[GGA-PBE] trigonal CrF6NaV [P-31c, #163]: theoretical smallest direct gap = 0.40 eV
[HSE06] K2NiF4-type calcium orthogermanate: theoretical smallest direct gap = 5.65 eV, crystallographic density Dx = 4.42 g cm⁻³, energy relative to the most stable decomposition products = 133 meV per atom; vs measured: density 4.42 g/cm³ (K2NiF4 type, 298 K, X-ray density, X-ray powder diffraction)
[r²SCAN] tetragonal Cs2GaGdO4 [I-4, #82]: theoretical smallest direct gap = 3.83 eV
[HSE06] double perovskite barium manganese tungstate: theoretical smallest direct gap = 3.32 eV, crystallographic density Dx = 7.34 g cm⁻³
[r²SCAN] rhombohedral CrO2Rb [R-3m, #166]: theoretical smallest direct gap = 2.50 eV
[HSEsol] trigonal AlSi2Te6Tl [P312, #149]: theoretical smallest direct gap = 0.40 eV, crystallographic density Dx = 5.80 g cm⁻³, energy relative to the most stable decomposition products = 56 meV per atom
[HSE06] trigonal CsF6Pa [P-31c, #163]: theoretical smallest direct gap = 6.87 eV
[HSE06] alpha-O4Sr2V: theoretical smallest direct gap = 1.32 eV, crystallographic density Dx = 5.26 g cm⁻³; vs measured: O4Sr2V (I4/mmm): band gap 0.2 eV (film, optical conductivity)